tetragonal CuH₂ [P4₂/mnm], (100)-oriented surface, thickness t = 6.3 Å
functional: LDA
computed band gap: 0.00 eV

rhombohedral GeBiSbSe₄ [R3m], ultrathin sheet, 1 monolayer
functional: LDA
remark: doubtful
ionization potential: 5.69 eV

Nb3Br8 [R-3m]
functional: PBE+D3(BJ)
volume: 25.2 Å³/atom
experimental value: volume 25.64 Å³/atom (diffraction)

orthorhombic La₂SnS₅ [Pbam], (100)-oriented surface, thickness t = 11.9 Å
functional: PET-OMAD-S (machine-learned potential)
surface energy: 0.24 J/m2

trigonal TiSSe [P3m1], ultrathin sheet, 1 monolayer
functional: LDA
density of states within about 0.2 eV of the Fermi level: 0.274 states/eV per atom

hexagonal TaP (tantalum monophosphide) [P6̄m2], (112̄0)-oriented surface, thickness t = 8.2 Å
functional: WC
remark: doubtful: it includes the strain energy of another functional's geometry
surface energy: 2.87 J/m2

ZnSiN2 [R3m]
functional: PBE
volume: 10.8 Å³/atom

Ca4Bi2O [I4/mmm], (100) surface, 9.4 Å film
functional: r2SCAN
computed smallest direct gap: 0.434 eV

NbTaMo2 [Fm-3m]
functional: PBE
density of states within about 0.2 eV of the Fermi level: 0.609 states/eV per atom

tetragonal tungsten silicide, (110)-oriented surface, thickness t = 11.3 Å
functional: PBE
computed band gap: 0.00 eV
experimental value: WSi2 (hexagonal, P6222): band gap 0.4 eV (film, resistivity vs temperature)

orthorhombic PdNiSi [Amm2]
functional: PBEsol
volume: 12.5 Å³/atom

orthorhombic germanium(II) sulfide, ultrathin sheet, number of layers: 2
functional: HSE06@PBE
ionization potential: 5.22 eV
experimental value: GeS (orthorhombic (GeS-type, Pnma)): ionisation energy 5.7 eV (photoemission)